Compound & Symmetry & Case & Functional & Remark & Highest Γ-point phonon frequency [cm^-1] & experiment \\
\hline
MgNa$_{2}$SbH & P4/mmm & - & vdW-DF2 & without LO-TO splitting & 854 & - \\
Y$_{2}$TeSeH$_{2}$ & P$\bar{6}$m2 & - & DFT (PBEsol) & without LO-TO splitting & 1044 & - \\
Bi$_{3}$Al$_{2}$Ga$_{3}$Sb$_{2}$ & C2 & under biaxial strain of +2.4% in the (001) plane & r2SCAN meta-GGA & without LO-TO splitting & 286 & - \\
Au2CdSiTe4 & I-42m & - & PET-OMAD-S+D3(BJ) (machine-learned potential) & without LO-TO splitting & 343 & - \\
NiCo$_{7}$Ti$_{4}$ & P2/m & at p = 5 GPa & EAM (force field) & without LO-TO splitting & 435 & - \\
In$_{2}$MgGeN$_{4}$ & I$\bar{4}$2m & -1.5% biaxial strain in (100), no Poisson relaxation & HSE06 hybrid DFT & without LO-TO splitting & 738 & - \\
Ag3Ga & Pm-3m & - & DFT-LDA & without LO-TO splitting & 181 & - \\
mazorite (Ba$_{3}$P$_{2}$O$_{8}$) & - & +6.75% [1$\bar{1}$00]/[11$\bar{2}$0] shear strain & r2SCAN meta-GGA & without LO-TO splitting & 1047 & unstrained Ba3P2O8 (R-3m): highest zone-centre phonon 1043 cm⁻¹ (powder, Raman) \\
RuHfSc$_{4}$ & P4/mmm & - & HSE06 hybrid DFT & without LO-TO splitting & 312 & - \\
InLuSe$_{2}$ & R3m & under biaxial strain of +1% in the (0001) plane & r2SCAN meta-GGA & without LO-TO splitting & 166 & - \\
ordered Hg$_{0.2}$Zn$_{0.8}$Te & I$\bar{4}$m2 & at p = 8 GPa & DFT (PBEsol) & without LO-TO splitting & 226 & - \\
AuLi$_{2}$NaI$_{4}$ & I$\bar{4}$2m & in the NaLi$_{2}$AgI$_{4}$ lattice & r2SCAN meta-GGA & without LO-TO splitting & 271 & - \\
HfAl$_{2}$MgO$_{6}$ & R3 & in the MgSc$_{2}$HfO$_{6}$ lattice & r2SCAN meta-GGA & without LO-TO splitting & 621 & - \\
Si & P21/m & - & DFT (PBEsol) & without LO-TO splitting & 543 & Si (diamond cubic, Fd-3m): highest zone-centre phonon 520 cm⁻¹ (single crystal, micro-Raman) \\
Sn$_{2}$O$_{3}$ & C2/m & under biaxial strain of +1% in the (001) plane & r2SCAN+D3(BJ) & without LO-TO splitting & 685 & - \\
ordered AlP$_{0.5}$Sb$_{0.5}$ & Pmc2$_{1}$ & - & r2SCAN meta-GGA & without LO-TO splitting & 420 & - \\
Zn$_{3}$Te$_{2}$Cl$_{2}$ & I2$_{1}$3 & - & PBE0-1/3+SOC & without LO-TO splitting & 244 & - \\
Ag5BiF8 & C2/m & on the lattice of Ag5InF8 & PET-MAD-S 1.6 (machine-learned potential) & without LO-TO splitting & 422 & - \\
ZrSe$_{3}$ & P2$_{1}$/m & -1% uniaxial strain parallel to [010] & r2SCAN+D3(BJ) & without LO-TO splitting & 304 & unstrained ZrSe3 (ZrSe3 type, P21/m): highest zone-centre phonon 302 cm⁻¹ (Ag mode, Se-Se pair stretch, Raman) \\
TiBaO$_{3}$ & C222$_{1}$ & - & r2SCAN meta-GGA & without LO-TO splitting & 790 & TiBaO3 (P4mm): highest zone-centre phonon 519 cm⁻¹ (polycrystal, Raman) \\
orthorhombic SiS$_{2}$ & - & +3% uniaxial strain parallel to [100] & optPBE-vdW & without LO-TO splitting & 594 & unstrained SiS2 (bulk chain structure of edge-sharing tetrahedra, Ibam): highest zone-centre phonon 630 cm⁻¹ (Raman) \\
Mg$_{3}$Ca & P6$_{3}$/mmc & - & r2SCAN meta-GGA & without LO-TO splitting & 234 & - \\
CoAuBi3 & P21/m & - & HSE06 hybrid DFT & without LO-TO splitting & 232 & - \\
Cs2SeSO5 & P1 & - & r2SCAN meta-GGA & without LO-TO splitting & 1108 & - \\
BSi$_{2}$As & I$\bar{4}$2d & +1.5% biaxial strain in (001), no Poisson relaxation & HSE06 hybrid DFT & without LO-TO splitting & 742 & - \\
Be4SeTe3 & P-4m2 & at 2 GPa & PET-OMAD-S (machine-learned potential) & without LO-TO splitting & 575 & - \\
Mg$_{2}$BaAs$_{2}$ & I4/mmm & - & r2SCAN meta-GGA & without LO-TO splitting & 308 & - \\
TlF & P4/nmm & at 0.5 GPa & vdW-DF3-opt2 & without LO-TO splitting & 207 & - \\
TiSnSe$_{2}$Te$_{2}$ & P3m1 & - & rVV10 & without LO-TO splitting & 247 & - \\
AlZr$_{2}$Sc & P4/mmm & - & HSE12 & without LO-TO splitting & 247 & - \\
OCl$_{2}$ & I4$_{1}$/amd & - & HSE06+D3(BJ) & without LO-TO splitting & 715 & - \\
TiMgN$_{2}$ & R$\bar{3}$m & - & r2SCAN meta-GGA & without LO-TO splitting & 697 & - \\